* LaPdGe in P-6m2: DFT (r2SCAN) bulk modulus B 83 GPa
* HfSe₆Zr₂ in P-31m: r2SCAN+rVV10 bulk modulus B 35 GPa
* As₄CdSn₂Zn in I-4: r2SCAN+rVV10 bulk modulus B 61 GPa
* Ga₅PdRh₄ in P4/mmm: DFT (r2SCAN) bulk modulus B 195 GPa
* AgCu₄Er in F-43m: DFT (r2SCAN) bulk modulus B 124 GPa
* Mg6Zn2Ga in Immm: DFT (r2SCAN) bulk modulus B 49 GPa
* SrCuAsF in P4/nmm: DFT (r2SCAN) bulk modulus B 68 GPa
* GeTeTi in P4/nmm: r2SCAN+rVV10 bulk modulus B 52 GPa
* As₂Rb₃Sc in Ibam: r2SCAN+rVV10 bulk modulus B 19 GPa
* Al₂CrZr₆ in P-62m: DFT (r2SCAN) bulk modulus B 92 GPa
* hemisodium phosphate in P2₁/c: DFT (r2SCAN) bulk modulus B 30 GPa
* infinite-layer CaCuO₂: DFT (r2SCAN) bulk modulus B 137 GPa; vs measured: bulk modulus 96 GPa
* Ca4InGa3 in Pmm2: DFT (r2SCAN) bulk modulus B 38 GPa
* Sr5CaAs4 in Immm: r2SCAN+rVV10 bulk modulus B 36 GPa
* AlPtTiZn in F-43m: DFT (r2SCAN) bulk modulus B 163 GPa
* MnTaTe₄ in P-3m1: r2SCAN+rVV10 bulk modulus B 30 GPa